According to r2SCAN+U, Cs3NiO2(O2) [P-1] has an average volume per atom of 22.6 Å³ per atom.
At the r2SCAN+U level, Y2FeAlO6 [P2_1/c, no. 14] shows an average volume per atom of 10.8 Å³ per atom.
At the r²SCAN level, Sm4Fe3PdO12 [P-1, no. 2] shows an average volume per atom of 11.8 Å³ per atom.
At the r²SCAN level, MoAuAl [P4_122, no. 91] shows an average volume per atom of 15.8 Å³ per atom.
According to r²SCAN, V2O(BO3) [Pnma] has an average volume per atom of 9.7 Å³ per atom.
At the r²SCAN level, Sc4In2TeO12 [P1, no. 1] shows an average volume per atom of 11.7 Å³ per atom.
According to r2SCAN+rVV10, Cu2ZnCl4 [I-42m, no. 121] has an average volume per atom of 20.8 Å³ per atom.
According to r2SCAN+U, Fe2OF3 [P2_1, no. 4] has an average volume per atom of 11.6 Å³ per atom.
According to r²SCAN, RbAgS [I4/mmm, no. 139] has an average volume per atom of 36.6 Å³ per atom.
At the r²SCAN level, LaNiO3 [R-3c, no. 167] shows an average volume per atom of 11.3 Å³ per atom. Measurements on it find a volume of 11.25 Å³/atom (diffraction).
At the HSE06+D3 level, CuInGeSe4 [I-4, no. 82] shows an average volume per atom of 23.5 Å³ per atom.
According to r²SCAN, Zr2Ge2N5 [P-3m1] has an average volume per atom of 12.2 Å³ per atom.
At the HSE level, BaLu2ThO6 [Pmc2_1, no. 26] shows an average volume per atom of 15.0 Å³ per atom.
At the r2SCAN+D4 level, NbSiSe2Br6 [P1, no. 1] shows an average volume per atom of 31.0 Å³ per atom.
According to GGA-PBE, Tm3Pd4Ge4 [Immm, no. 71] has an average volume per atom of 18.5 Å³ per atom. In the lab, Tm3Pd4Ge4 (Immm) shows a volume of 18.25 Å³/atom (diffraction).
At the r²SCAN level, Pb3Ti4F18 [R-3, no. 148] shows an average volume per atom of 15.2 Å³ per atom.
At the r²SCAN level, bismuth oxide fluoride [Pbcm, no. 57] shows an average volume per atom of 14.7 Å³ per atom. In the lab, BiOF (P4/nmm) shows a volume of 14.66 Å³/atom (diffraction).
According to r2SCAN+rVV10, Li2RuCdSn [R3m, no. 160] has an average volume per atom of 16.6 Å³ per atom.
According to r2SCAN+rVV10, lead oxalate [P4_2/mnm, no. 136] has an average volume per atom of 14.2 Å³ per atom.
At the r²SCAN level, Hf2W3Al [R-3m, no. 166] shows an average volume per atom of 17.8 Å³ per atom.
At the r2SCAN+D4 level, BiAsI2Br4 [P-1, no. 2] shows an average volume per atom of 36.7 Å³ per atom.
At the r²SCAN level, Sc4CSb2 [I4/mmm, no. 139] shows an average volume per atom of 20.9 Å³ per atom.
At the r²SCAN level, Th3Pt3Bi4 [I4mm, no. 107] shows an average volume per atom of 26.7 Å³ per atom.
According to HSEsol, Rb2CuSb [C2/m, no. 12] has an average volume per atom of 36.4 Å³ per atom.